Simulation summary

1. 2H-WSe2 in P63/mmc, +3.38% shear strain between [1-100] and [11-20]: r2SCAN direction-averaged hole mass mh (harmonic mean) 0.841 m₀, median optical excitation energy 4.307 eV [measured: WSe2 (monolayer, P63/mmc): hole mass = 0.45 m_e (monolayer, temperature dependence of Shubnikov-de Haas oscillation amplitude)]
2. SrCaPb in Pnma, strained +2.4% in shear between [010] and [001]: PBEsol (remark: doubtful: the gap is so narrow that the bands may be inverted) direction-averaged hole mass mh (harmonic mean) 0.203 m₀
3. Mg6Te5Se in C2/m: r2SCAN (remark: doubtful) direction-averaged hole mass mh (harmonic mean) 0.352 m₀
4. KMgCuS2 in P2/c: PBEsol direction-averaged hole mass mh (harmonic mean) 1.382 m₀
5. YGaI2Cl2 in P-1, biaxial ε∥ = +1%, (001) plane: r²SCAN+rVV10 (remark: doubtful) direction-averaged hole mass mh (harmonic mean) 0.804 m₀
6. ordered Ti0.5Zr0.5O2 in C2/m, +1.5% uniaxial deformation along [001]: v2-sregTM direction-averaged hole mass mh (harmonic mean) 2.415 m₀
7. ordered Si0.5Sn0.5 in P3m1: r2SCAN direction-averaged hole mass mh (harmonic mean) 0.128 m₀
8. Mg6Se5S in P-62m: PBEsol direction-averaged hole mass mh (harmonic mean) 0.431 m₀
9. C6H8Cl2N2Pd in P2/c, biaxial ε∥ = +1%, (010) plane: rVV10 direction-averaged hole mass mh (harmonic mean) 1.177 m₀, E(ε) − E(0) 0.279 meV atom⁻¹, mean in-plane stress σ∥ (positive = tensile) 0.368 GPa
10. Mg3CdBeSeTe4 in Cm: r2SCAN direction-averaged hole mass mh (harmonic mean) 0.558 m₀
11. HfCl4 in P2/c, under biaxial strain of +2% in the (001) plane, other dimensions fixed: LDA (remark: doubtful) direction-averaged hole mass mh (harmonic mean) 1.849 m₀
12. PbZn4Se5 in I-4m2: r2SCAN (remark: doubtful) direction-averaged hole mass mh (harmonic mean) 0.319 m₀